First-principles data

In6N5As (P31m), -1.6% uniaxial strain along [11-20] by GGA-PBEsol -> V/N 17.0 Å3/atom
WAlO4 (C2/m), (001) plane strained biaxially by +2.4% by MACE-MPA-0+D3(BJ) (machine-learned potential) (remark: doubtful) -> V/N 10.7 Å3/atom; vs expt.: unstrained WAlO4 (C2/m): volume = 9.78 Å³/atom (diffraction)
ZrTa5B6 (C2/m), (001) plane strained biaxially by +2% by PET-MAD-S 1.6 (machine-learned potential) -> V/N 12.9 Å3/atom
Ag3CuSe2 (R32), (11-20) plane strained biaxially by -0.5% by BEEF-vdW -> V/N 22.6 Å3/atom
Bi2Sc2O (P4/mmm), under 8 GPa by GGA-PBEsol -> V/N 19.7 Å3/atom
wurtz-stannite Cu2ZnGeSe4 by vdW-DF2 -> V/N 25.0 Å3/atom; vs expt.: Cu2ZnGeSe4 (I-42m): volume = 21.73 Å³/atom (diffraction)
PbB2ZrO6 (R-3) by GGA-PBEsol -> V/N 12.3 Å3/atom
Ca2GdIr (Cmcm) by r2SCAN meta-GGA -> V/N 29.6 Å3/atom
Ruddlesden-Popper Sr2TiO4 by vdW-DF-cx -> V/N 13.6 Å3/atom; vs expt.: volume = 13.58 Å³/atom (diffraction)
CsMnOsO6 (P-31m) by CHGNet 0.3.0 (machine-learned potential) -> V/N 17.4 Å3/atom
Sc3BiN (Pm-3m) by rev-vdW-DF2 -> V/N 18.2 Å3/atom
MgCdHg2Se4 (R3m), R3m order with 40% unlike pairs by SevenNet-0+D3(BJ) (machine-learned potential) -> V/N 28.4 Å3/atom
CrPd6Au2 (C2/m) by r2SCAN meta-GGA -> V/N 15.5 Å3/atom
InS (P-3m1) by rev-vdW-DF2 -> V/N 26.5 Å3/atom; vs expt.: InS (Pnnm): volume = 23.29 Å³/atom (diffraction)
WPtNi2Al4 (R3m), +2.25% [11-20] uniaxial strain by EAM (force field) -> V/N 15.1 Å3/atom
Ga3AlAs3Sb (R3m), +1.2% biaxial strain in the (0001) plane by GGA-PBEsol -> V/N 24.7 Å3/atom